Simulation summary

formula & space group & case & functional & remark & bulk modulus [GPa] & observed \\
\hline
Ca3Cu2Be2P4 & P-3m1 & - & DFT (PBEsol) & - & 83 & - \\
CdHfO3 & R-3 & on the lattice of CaHfO3 & DFT (r2SCAN) & - & 143 & - \\
orthorhombic Cr$_5$Fe & No. 65 & - & DFT (r2SCAN) & doubtful & 119 & - \\
NaVN2 & Fd-3m & - & hybrid DFT (HSE06) & - & 119 & - \\
face-centered cubic Ar & - & - & PET-OMAD-S+D3(BJ) (machine-learned potential) & - & 2 & bulk modulus = 2.68 GPa (solid, 0 K, zero-temperature value) \\
K2ZrF6 & P-62m & on the lattice of K2UF6 & PET-OMat-S (machine-learned potential) & - & 28 & - \\
rhombohedral Pb$_2$AuO$_2$I & No. 166 & - & DFT (r2SCAN) & - & 54 & - \\
La3Pd2Ge2 & Immm & - & PET-OMat-S (machine-learned potential) & - & 63 & - \\
triclinic BaLi$_2$GeSSe$_3$ & No. 1 & - & SevenNet-l3i5+D3(BJ) (machine-learned potential) & - & 38 & - \\
Rh8Li3ZnGe4 & I4/mmm & - & DFT (PBEsol) & - & 162 & - \\
FeIr3 & Pm-3m & - & hybrid DFT (HSE06) & not the ground state; doubtful & 361 & - \\
MgCu2GeTe4 & Amm2 & - & SevenNet-l3i5 (machine-learned potential) & - & 42 & - \\
tetragonal LiGaGeSe$_4$ & No. 82 & - & MACE-MPA-0 (machine-learned potential) & - & 25 & - \\
hexagonal SnSe & No. 187 & - & DFT-LDA & - & 52 & SnSe (GeS-type orthorhombic (Phase I), Pnma): bulk modulus = 39.8 GPa (powder, 300 K, EOS fit to synchrotron XRD P-V data) \\
AuBGeS4 & I-4 & - & PET-MAD-S 1.6 (machine-learned potential) & - & 66 & - \\
tetragonal Sc$_4$RuFe & No. 97 & 4 GPa & DFT (r2SCAN) & - & 110 & - \\
orthorhombic In$_3$Al$_4$As$_6$Sb & No. 44 & - & PET-MAD-S 1.6 (machine-learned potential) & - & 61 & - \\
orthorhombic FePtPd$_3$Ni$_3$ & No. 25 & - & EAM (force field) & - & 170 & - \\
GaBN2 & R3m & - & PET-OMAD-S (machine-learned potential) & - & 242 & - \\
rhombohedral Mg$_4$Au$_3$Ga & No. 166 & - & DFT (r2SCAN) & - & 82 & - \\
trigonal Na$_3$ClBr$_2$ & No. 164 & - & DFT (PBEsol) & - & 23 & - \\
Zn4SSeTe2 & C2/m & - & SevenNet-0 (machine-learned potential) & - & 71 & - \\
trigonal InAl$_5$As$_4$Bi$_2$ & No. 156 & lattice fixed to that of InAl$_5$As$_4$Sb$_2$ & PET-OMAD-S (machine-learned potential) & - & 61 & - \\
orthorhombic Mn$_5$PdCo$_6$ & No. 65 & - & MACE-MPA-0 (machine-learned potential) & - & 166 & - \\
KIrSe2 & R-3m & - & DFT (r2SCAN) & - & 64 & - \\
cubic Cr$_6$AlP & No. 200 & - & DFT (r2SCAN) & - & 251 & - \\
rhombohedral La$_2$GaTe & No. 166 & - & DFT (PBEsol) & - & 55 & - \\
cubic Ir$_7$Sn & No. 225 & - & DFT (r2SCAN) & - & 330 & - \\
monoclinic Ag$_4$Sb & No. 12 & - & DFT (r2SCAN) & - & 87 & - \\
orthorhombic MgCd$_3$Se$_3$Te & No. 38 & - & PET-OMat-S (machine-learned potential) & - & 42 & - \\
monoclinic SrY$_2$Se$_4$ & No. 10 & - & hybrid DFT (HSE06) & - & 42 & - \\
tetragonal Ba$_4$SbAsBr$_2$ & No. 119 & lattice fixed to that of Sr$_4$SbAsBr$_2$ & PET-OMat-S (machine-learned potential) & - & 43 & - \\